First-principles data

- monoclinic CrAs2 (C2/m), +1.5% uniaxial strain parallel to [001]: HSEsol volume 14 Å³/atom
- monoclinic Hg6SeSTe4 (C2): DFT-PBEsol volume 28 Å³/atom
- orthorhombic V3B4 (Immm), -1% uniaxial strain parallel to [100]: PET-OMat-S (machine-learned potential) volume 9 Å³/atom; vs experimental value: unstrained V3B4 (Immm): volume = 8.62 Å³/atom (295 K, diffraction)
- A15 Ta3Au, +1% uniaxial strain parallel to [001]: DFT-HSE06 volume 18 Å³/atom; vs experimental value: unstrained Ta3Au (Pm-3n): volume = 17.78 Å³/atom (diffraction)
- tetragonal K2GeCl6 (I4/m): DFT-r2SCAN volume 26 Å³/atom
- W3Nb (Cmcm): PET-OMAD-S (machine-learned potential) volume 16 Å³/atom
- ZrTi3N2 (Amm2): HISS volume 13 Å³/atom
- trigonal TiHfSSe3 (P3m1): r²SCAN+rVV10 volume 23 Å³/atom
- trigonal GaSc2Al3N6 (P3m1): PET-OMAD-S (machine-learned potential) volume 9 Å³/atom
- rhombohedral LaFeO3 (R-3c): DFT-PBEsol (remark: doubtful) volume 11 Å³/atom; vs experimental value: LaFeO3 (Pnma): volume = 12.11 Å³/atom (diffraction)
- tetragonal Zr2SiGeO8 (I-4m2): DFT-PBEsol volume 11 Å³/atom
- cubic ZrRuFeSn (F-43m), +1.6% uniaxial strain parallel to [110]: DFT-PBEsol volume 16 Å³/atom